DFT results

When ZnSb2O6 in P42/mnm is calculated with SCAN, the E_f is -1.53 eV atom⁻¹. As measured, SrAl2O4 (P21) has a formation enthalpy of -2338.9 kJ/mol (298 K). When monoclinic strontium aluminate is calculated with vdW-DF-cx, the E_f is -3.16 eV atom⁻¹. Experiment gives BeSO4 (I-4) a formation enthalpy of -284 kcal/mol, or -2.05 eV/atom (298 K). We ran revTPSS on BeSO4 in I-4 and found that its E_f is -1.79 eV atom⁻¹. When CeCu2Si2 in I4/mmm is calculated with rev-vdW-DF2, the E_f is -0.56 eV atom⁻¹. We ran MACE-MPA-0 (a learned potential that was trained on PBE), at its own relaxed structure and not DFT's on YSi2 (yttrium disilicide) in P6/mmm and found that its E_f is -0.54 eV atom⁻¹. When Pd2MnSn in Fm-3m is calculated with PBE+D3, the E_f is -0.40 eV atom⁻¹. In the lab, HfAl3 (I4/mmm) shows a formation enthalpy of -148 kJ/mol, or -0.3835 eV/atom (powder, 300 K, high-temperature direct drop calorimetry). We ran PBE on D023 hafnium trialuminide in I4/mmm and found that its E_f is -0.40 eV atom⁻¹. We ran HSE06+D3 on CsSbS2 in P21/c and found that its E_f is -0.85 eV atom⁻¹. Experiment gives NbI5 (phase not stated) a formation enthalpy of -268.6 kJ/mol (298 K). When NbI5 (niobium pentaiodide) in P-1 is calculated with r2SCAN+rVV10, corrected for spin-orbit coupling, the E_f is -0.52 eV atom⁻¹. We ran PBE+U on Li2MoO3(TeO3) in P21/c and found that its E_f is -1.95 eV atom⁻¹. In the lab, CoBr2 (P-3m1) shows a formation enthalpy of -221 kJ/mol (298 K). When CdI2-type cobalt bromide is calculated with vdW-DF2, the E_f is -0.43 eV atom⁻¹. When defect chalcopyrite HgGa2S4 in I-4 is calculated with rev-vdW-DF2, the E_f is -0.57 eV atom⁻¹.